{"formula": "Sn3S4Se2", "sg": "C2/m", "case": "sheet, 2 layers", "xc": "HSE06@PBE", "conduction band minimum below the vacuum level [eV]": 5.03}
{"formula": "layered lithium niobite", "case": "phosphorus-on-oxygen substitution (P_{O}), on 1 of 16 sublattice sites", "xc": "r2SCAN+D3(BJ)-ATM", "substitution energy [eV]": 6.45}
{"formula": "wurtzite zinc telluride (10-10)", "case": "15.1 Å thin film", "xc": "PBE", "surface formation energy [J m-2]": 0.22, "expt.": "ZnTe (F-43m): surface energy 0.56 J/m² ((110) face, fracture energy, fracture experiments)"}
{"formula": "wurtzite CdS", "sg": "P63mc", "case": "(10-10) surface, 14.3 Å film", "xc": "Stillinger-Weber (force field)", "surface formation energy [J m-2]": 0.80}
{"formula": "W3MoN4", "sg": "P-6m2", "xc": "PBE", "N(E) within ~0.4 eV of E_F [states/eV per atom]": 0.532}
{"formula": "monoclinic lithium metaborate", "xc": "r2SCAN", "unit-cell edge length a [Å]": 5.826, "b [Å]": 4.357, "unit-cell edge length c [Å]": 6.376, "expt.": "a = 5.853, b = 4.346 Å (monoclinic, infinite BO2 chains, single crystal, P2_1/c setting, single-crystal XRD, on the paper's own axes)"}
{"formula": "β-silicon nitride", "sg": "P63/m, hexagonal", "case": "carbon-on-nitrogen substitution (C_{N}) (site 1 of 2), on 1 of 24 sublattice sites", "xc": "PBEsol", "calculated largest spacing between adjacent energy levels near the Fermi level [eV]": 2.789, "calculated energy separation between the highest filled and lowest empty states [eV]": 0.707, "expt.": "undoped Si3N4 (amorphous): band gap 5.0 eV (stoichiometric)"}
{"formula": "Y2Ga2AlInN6", "sg": "P1", "xc": "PBE", "calculated E_g [eV]": 2.11}
{"formula": "Nb6AsP5", "sg": "C2, monoclinic", "case": "tungsten-on-niobium substitution (W_{Nb}) (site 4 of 4), on 1 of 30 sublattice sites", "xc": "PBEsol", "remark": "doubtful: it includes the strain energy of another functional's geometry", "substitution energy [eV]": 1.03}
{"formula": "NaLiSr6Ir2O12", "sg": "R32", "xc": "PW91", "N(E) within ~0.4 eV of E_F [states/eV per atom]": 0.418, "spin polarization around the Fermi energy [%]": -46.25, "maximum spin magnetic moment on a single atom [Bohr magnetons]": 1.062}
{"formula": "Al2Cu (001)", "sg": "Immm, orthorhombic", "case": "16.6 Å thin film", "xc": "PBEsol", "N(E) within ~0.2 eV of E_F [states/eV per atom]": 0.326}
{"formula": "Ti3GaAl2", "sg": "P2/m, monoclinic", "xc": "PBE", "unit-cell edge length a [Å]": 4.920, "b [Å]": 2.824, "unit-cell edge length c [Å]": 6.929, "mass density [g/cc]": 4.611, "⟨d_NN⟩ [Å]": 2.805, "β angle of the conventional unit cell [degrees]": 90.61}
{"formula": "Cu2ZrP2 (0001)", "sg": "P-3m1, trigonal", "case": "6.1 Å thin film", "xc": "RPBE", "N(E) within ~0.2 eV of E_F [states/eV per atom]": 0.191}
{"formula": "W (tungsten)", "case": "(110) thin film, slab thickness of about 11 Å", "xc": "PBEsol", "WF [eV]": 4.89}
{"formula": "TaNb2CN2", "sg": "P3m1", "case": "F substituting for C, 1 in 4", "xc": "PBE", "unit-cell edge length a [Å]": 2.981, "unit-cell edge length c [Å]": 8.739, "average distance from the impurity site to the 6 nearest atoms [Å]": 2.327, "atomic volume change ΔΩ/Ω_0 [%]": 0.728}
{"formula": "TiP (titanium phosphide)", "sg": "P63/mmc, hexagonal", "case": "(11-20)-oriented surface, 8.6 Å thin film", "xc": "PBEsol", "calculated E_g [eV]": 0.00}
{"formula": "γ-indium monoselenide", "case": "isolated sheet, layer number N = 1", "xc": "HSE06", "calculated E_g [eV]": 2.44, "expt.": "InSe (R3m): band gap 1.62 eV (nanostructure, 4 layers, 300 K, Photoluminescence)"}
{"formula": "B2 CoFe", "xc": "PBE", "unit-cell edge length a [Å]": 2.845, "mass density [g/cc]": 8.277, "⟨d_NN⟩ [Å]": 2.464, "shortest interatomic distance [Å]": 2.464, "expt.": "a = 2.86 Å (wairauite), density 8.23 g/cm³ (wairauite, calculated from X-ray cell)"}
{"formula": "Cu (copper)", "xc": "PBEsol", "atomic volume [Å³/atom]": 11.4, "expt.": "volume 11.81 Å³/atom (diffraction)"}
{"formula": "ZnS (zinc sulfide)", "sg": "R3m, rhombohedral", "case": "(11-20)-oriented surface, 3.8 Å thin film", "xc": "PBE", "VBM depth below vacuum [eV]": 6.22, "expt.": "ZnS (phase not stated): ionisation energy 7.5 eV"}
{"formula": "Ca3CdC4O12", "sg": "P-1", "xc": "r2SCAN", "remark": "doubtful: the cell and its end members may not have kept one structure", "CaCO3–CdCO3 mixing energy (Pnma endmembers as reference) [meV atom⁻¹]": -0.762}
{"formula": "cubic SrF2", "sg": "Fm-3m", "xc": "r2SCAN", "calculated E_g [eV]": 7.66}
{"formula": "Y2Al3In3N8", "sg": "Cmm2, orthorhombic", "xc": "PBE", "reciprocal of the direction-averaged inverse hole effective mass [m_0]": 1.516, "Voigt–Reuss–Hill shear modulus [GPa]": 45.67, "aggregate Young's modulus Y (VRH) [GPa]": 123.2, "max. Γ phonon freq. (computed cell) [1/cm]": 659.3}
{"formula": "Al4SbP3", "sg": "P-43m, cubic", "xc": "PBE+D3(BJ)", "electron effective mass [m_0]": 0.23}
{"formula": "Ba3ZrRu2O9", "sg": "P63/mmc", "case": "neutral O vacancy (next to 2 Ru), 30-atom cell, from the pure elements", "xc": "MACE-MPA-0 (machine-learned potential)", "defect formation enthalpy ΔH_f [eV]": 3.48}
{"formula": "In2Ga2AlAs5", "sg": "R3m", "case": "(11-20) surface, 8.3 Å film", "xc": "LDA", "conduction band minimum below the vacuum level [eV]": 4.06}
{"formula": "rutile zinc fluoride (110)", "sg": "P42/mnm, tetragonal", "case": "6.7 Å thin film", "xc": "PBEsol", "⟨d_NN⟩ [Å]": 1.966, "slab thickness d between the centres of the outermost atoms [Å]": 6.232, "shortest interatomic distance [Å]": 1.925}
{"formula": "ThOSe (thorium oxyselenide)", "sg": "P4/nmm, tetragonal", "case": "neutral selenium vacancy defect (Vac_{Se}), vs. pure elements, 24 atoms/cell", "xc": "MACE-MPA-0+D3(BJ) (machine-learned potential)", "defect formation enthalpy ΔH_f [eV]": 3.90}
{"formula": "NaAlGe", "sg": "P4/nmm, tetragonal", "case": "neutral germanium vacancy defect (Vac_{Ge}), vs. pure elements, 24 atoms/cell", "xc": "PBE", "defect formation enthalpy ΔH_f [eV]": 1.38}
{"formula": "CuPt-ordered InGaAs2", "sg": "R3m", "case": "(11-20) surface, 8.3 Å film", "xc": "r2SCAN", "VBM depth below vacuum [eV]": 5.19}
{"formula": "In3GaSe3S", "sg": "P3m1, trigonal", "case": "mercury-on-gallium substitution (Hg_{Ga}), on 1 of 4 sublattice sites", "xc": "RPBE+D3", "remark": "doubtful", "total spin moment per cell [Bohr magnetons]": 0.054, "maximum spin magnetic moment on a single atom [Bohr magnetons]": 0.002}
{"formula": "InGaAl2O6", "sg": "R3", "xc": "r2SCAN+D4", "bulk elastic modulus [GPa]": 226}